- ZrTiN2 (zirconium titanium nitride) (R-3m): r2SCAN density of states within about 0.2 eV of the Fermi level 0.392 states/eV per atom, mean Fermi velocity 6.826 10⁵ m/s
- Mn2AlO5 (manganese aluminum oxide) (Cmcm): PBE+U net magnetic moment 0.88 μB/atom
- Cd2ZnCl6 (cadmium zinc chloride), free-standing 2D crystal: HSE06@PBE calculated smallest direct gap 5.309 eV
- Heusler LiPd2Ge (Fm-3m): PW91 density of states within about 0.2 eV of the Fermi level 0.448 states/eV per atom, mean Fermi velocity 7.188 10⁵ m/s
- phenacite-type Ge3N4: r2SCAN (remark: doubtful) hole mass (harmonic mean over directions) 5.491 m_e
- Na2H2OTe (Pm): SevenNet-0 (machine-learned potential) formation energy -0.85 eV/atom
- AgFe11O17 (silver iron oxide) (Cm): PBE+U volume 12.8 Å³/atom
- Hf4Se5Te3 (Cm), Cm order with 50% unlike pairs: PBE+D3(BJ) density 7.898 g/cm³, mean distance to the nearest neighbour 2.716 Å, lattice constant a 26.26 Å, lattice constant b 3.762 Å, lattice constant c 6.532 Å, β of the conventional cell 103.7 °
- In2GaAl5N8 (indium gallium aluminum nitride) (P3m1), (0001) plane strained biaxially by +0.8%: HSE06@PBE calculated band gap 2.05 eV
- GeSc2Se2Te2 (Imm2): PET-MAD-S 1.6 (machine-learned potential) (remark: without LO-TO splitting) highest zone-center phonon frequency 232 cm-1
- Li2TaNbO6 (lithium tantalum niobium oxide) (P4/mmm): r2SCAN calculated smallest direct gap 2.510 eV
- LiAg2SbI6 (P4/m): SevenNet-l3i5+D3(BJ) (machine-learned potential) (remark: without LO-TO splitting) highest zone-center phonon frequency 250 cm-1
- LiCaP (lithium calcium phosphide) (P-62m), (0001) plane strained biaxially by -1%: PBEsol (remark: without LO-TO splitting) highest zone-center phonon frequency 406 cm-1
- intermetallic Ti2AgCu3 (P3m1): r2SCAN formation energy 0.15 eV/atom
- Si3H (P-3m1): LDA lowest optical phonon at the zone centre (negative if imaginary) 78.23 cm⁻¹
- cubic perovskite PbSnO3 (Pm-3m), +2% uniaxial strain along [001]: GW (G0W0 from PBE) calculated smallest direct gap 3.723 eV; vs lab value: unstrained PbSnO3 (Fd-3m): band gap 2.8 eV (powder, UV-vis diffuse reflectance)